DFT results

| Compound | Space group | System | Theory | Remark | Result | measured |
|---|---|---|---|---|---|---|
| MnGa2PbO6 | R-3 | 3 GPa | DFT-HSE06 | - | net magnetic moment μ 0.30 μB per atom | - |
| InGaNAs | R3m | - | DFT-PBE | - | density 5.720 g/cc; avg. NN distance rNN 2.272 Å; lattice parameter a 3.789 Å; lattice parameter c 38.32 Å; mean bond length between the N site and its 4 nearest neighbours 2.241 Å | - |
| CsCuCl2 | Cmcm | - | DFT-r2SCAN | - | atomic volume 27.0 Å3/atom | - |
| MgPd | Pm-3m | lattice parameters set to MgAu values | DFT-PBEsol | - | calculated band gap Eg 0.00 eV | - |
| Cr2CN | P4/mmm | - | DFT-PBEsol | not the ground state | atomic volume 8.4 Å3/atom | - |
| MoReSe4 | - | sheet, on the lattice of MoReS4 | DFT-PBEsol | - | avg. NN distance rNN 2.497 Å; separation of the outermost nuclei along the surface normal 3.679 Å; mean bond length between the Se site and its 3 nearest neighbours 2.513 Å | - |
| HgZnSSe | P3m1 | (10-10) in-plane biaxial strain of -1.2% | DFT-PBEsol | - | atomic volume 23.7 Å3/atom | - |
| In3AsSb2 | Imm2 | - | DFT-PBE | without LO-TO splitting | highest phonon wavenumber at q = 0 (without LO–TO splitting) 199 cm^-1 | - |
| MnFeNi2 | I-4m2 | +1.5% axial strain along [100] at fixed cross-section | DFT-PBEsol | not the ground state | avg. NN distance rNN 2.429 Å; min. Mn–1NN distance 2.426 Å; largest Mn–ligand distance in the first coordination shell 2.474 Å | - |
| D022 TaAl3 | I4/mmm | on the lattice of TaGa3 | DFT-PBE | - | calculated band gap Eg 0.00 eV | unstrained TaAl3 (I4/mmm): band gap = 0 eV (metallic, no gap) |
| Bi2Te2Se | R-3m | -3% biaxial strain in the (0001) plane | PET-OMat-S+D3(BJ) (machine-learned potential) | - | atomic volume 31.1 Å3/atom | - |
| Ti4S3Se3Te2 | Pm | - | LAK | doubtful | near-Fermi-level density of states (DOS, window half-width ≈ 0.4 eV) 0.461 states/eV per atom | - |
| LuYO3 | P3m1 | - | DFT-PBE | - | enthalpy of formation -3.49 eV per atom | - |
| ScTlTe2 | I4/mcm | - | PBE0 | - | calculated smallest direct gap 2.416 eV | - |
| NiTa2O6 | P-1 | (001) in-plane biaxial strain of -1% | DFT-PBEsol | doubtful | harmonic mean of the directional hole effective masses 4.348 mₑ | - |
| Mn3CoNi8 | P4/mmm | - | MEAM (force field) | - | atomic volume 11.3 Å3/atom | - |
| Cd5BeSe6 | P-3m1 | - | DFT-PBEsol | - | density 6.916 g/cc; avg. NN distance rNN 2.732 Å; lattice parameter a 3.872 Å; lattice parameter c 19.32 Å; mean bond length between the Be site and its 6 nearest neighbours 2.572 Å | - |
| Na2PbO2 | C2/c | - | rSCAN | - | CBM effective mass 0.77 mₑ | - |
| Ge2HfTiO6 | P4/mmm | - | DFT-PBEsol | - | enthalpy of formation -2.15 eV per atom | - |
| NaLiCu2Se2 | P4mm | - | GW (G0W0@PBE) | - | calculated band gap Eg 0.86 eV | - |
| PbBe2Ge2 | P4/nmm | uniaxial strain ∥ [100]: +4.5% | r2SCAN+SOC | doubtful: the k-mesh, or the interpolation on it, may be too coarse | near-Fermi-level density of states (DOS, window half-width ≈ 0.2 eV) 0.225 states/eV per atom | - |
| Ca2ZnBi2 | Ibam | - | DFT-PBE | - | atomic volume 30.5 Å3/atom | - |
| WReS2Se2 | P3m1 | - | r2SCAN+rVV10 | - | N(EF) 0.523 states/eV per atom | - |
| BiMnO3 | Pm-3m | - | rev-vdW-DF2 | doubtful | near-Fermi-level density of states (DOS, window half-width ≈ 0.2 eV) 0.303 states/eV per atom | - |
| SnMgO2 | P4mm | - | DFT-PBEsol | doubtful | harmonic mean of the directional hole effective masses 1.688 mₑ | - |
| Au3Cu | Pm-3m | uniaxial strain ∥ [001]: +1% | EAM (force field) | - | atomic volume 15.7 Å3/atom | unstrained Au3Cu (Pm-3m): volume = 15.76 Å³/atom (diffraction) |
| TaW2MoP4 | Cm | - | PET-OMAD-S (machine-learned potential) | - | atomic volume 14.5 Å3/atom | - |
| TiCoGe | P-62m | - | DFT-PBEsol | - | lattice parameter a 6.086 Å; lattice parameter c 3.720 Å; density 7.491 g/cc; avg. NN distance rNN 2.438 Å | a = 6.222, c = 3.727 Å (Fe2P type, hexagonal, X-ray diffraction) |
| GeInSbSe4 | I-4m2 | - | PET-OMat-S (machine-learned potential) | without LO-TO splitting | highest phonon wavenumber at q = 0 (without LO–TO splitting) 145 cm^-1 | - |
| Pt2VSi | P21/m | - | r2SCAN+rVV10 | - | near-Fermi-level density of states (DOS, window half-width ≈ 0.2 eV) 0.659 states/eV per atom | - |
| HgZn7S6Te2 | P3m1 | - | SevenNet-0 (machine-learned potential) | - | bulk modulus K 58 GPa | - |
| Sn3Ge3N8 | Pm | -3% biaxial strain in the (001) plane | PET-OMat-S+D3(BJ) (machine-learned potential) | - | strain-induced change in total energy 17.09 meV atom⁻¹; mean biaxial stress (tension positive) -6.743 GPa | - |